With PBE, we obtain for Cd1 F4 Pb1 (P4/mmm, #123) a computed band gap of 2.93 eV.
Calculations on fcc aluminium (+1.5% biaxial strain in the (001) plane) with PBE yield a computed band gap of 0.00 eV. In experiments on unstrained Al (Fm-3m), the band gap is 0 eV (a metal, no gap).
Calculations on rock-salt calcium monotelluride (Fm-3m, #225) (+2% biaxial strain in the (001) plane, other dimensions held) with PBE yield a computed band gap of 1.53 eV. Experiment gives unstrained CaTe (Fm-3m) an optical gap of 4.1 eV.
Calculations on SnSi3 (P-4m2) with r2SCAN yield a computed band gap of 0.39 eV.
With PBE, we obtain for In1 N2 Y1 (R-3m, #166) (on the lattice of ScInN2) a computed band gap of 1.00 eV.
With PBEsol0, we obtain for B1 rubidium iodide a computed band gap of 5.52 eV. In experiments on it, the band gap is 6.1 eV (rocksalt).
With PBEsol, we obtain for Al2 In1 N3 (P-3m1, #164) (on the lattice of GaAl2N3) a computed band gap of 3.30 eV.
With LDA, we obtain for antifluorite disodium selenide a computed band gap of 2.05 eV.
With PBE0@PBE, we obtain for K1 S2 Y1 (R-3m, #166) a computed band gap of 4.07 eV. Experimentally, K1 S2 Y1 (R-3m) has a band gap of 4.01 eV (doped, band edge in photoluminescence excitation).
Calculations on c-boron nitride with GW (G₀W₀@PBE) yield a computed band gap of 6.05 eV. In experiments on it, the band gap is 6.4 eV (cubic).
Calculations on Al1 As1 B2 P2 (I-4m2, #119) with GW (G₀W₀@PBE) yield a computed band gap of 1.20 eV.
Calculations on wurtzite SiGe (+3.6% biaxial strain in the (0001) plane) with LDA yield a computed band gap of 0.00 eV. As measured, Si0.5Ge0.5 (alloy, amorphous) has an optical gap of 1.43 eV (film, hydrogenated a-Si,Ge:H, about 50 at.% Ge, magnetron sputtered, Tauc plot).
With vdW-DF2, we obtain for face-centered cubic elemental potassium a computed band gap of 0.00 eV. As measured, K (phase not stated) has a band gap of 0 eV (a metal, no gap).
With PBEsol, we obtain for Al1 B1 P2 (P-4m2, #115) (-2.25% biaxial strain in the (110) plane, other dimensions held) a computed band gap of 0.31 eV.
With WC, we obtain for NiAs-type lanthanum monoiodide a computed band gap of 0.00 eV.
With GLLB-SC, we obtain for antifluorite diberyllium carbide (-1.6% biaxial strain in the (001) plane) a computed band gap of 1.85 eV.
Calculations on delafossite silver indium oxide (+4.5% biaxial strain in the (0001) plane, other dimensions held) with HSE06@PBE yield a computed band gap of 1.34 eV. Experimentally, unstrained AgInO2 (α, delafossite, R-3m) has a band gap of 1.9 eV.
Calculations on PbGaGeH (P3m1) with PBEsol yield a computed band gap of 0.00 eV.
Calculations on Al3 As1 P2 (P3m1, #156) with LDA yield a computed band gap of 1.21 eV.
With HSE03, we obtain for beta-dimagnesium silicide (+3% uniaxial strain along [001], other dimensions held) a computed band gap of 0.40 eV. Measurements on unstrained Mg2Si (Fm-3m) find a band gap of 0.77 eV (extrapolated to 0 K).
Calculations on C1 N2 Ti4 (I4/mmm, #139) (on the lattice of Hf4CN2) with PBEsol yield a computed band gap of 0.00 eV.
With GW (G₀W₀@PBE), we obtain for sodium iodide (NaI) (Fm-3m, #225) a computed band gap of 5.55 eV. In experiments on it, the band gap is 5.9 eV (at an uncertain temperature).
Calculations on zinc-blende ZnSe (F-43m, #216) with GW (G₀W₀@PBE) yield a computed band gap of 2.39 eV. Experimentally, it has a band gap of 2.7 eV (bulk).
With B3LYP, we obtain for Ga3 N1 P2 (P3m1, #156) a computed band gap of 0.47 eV.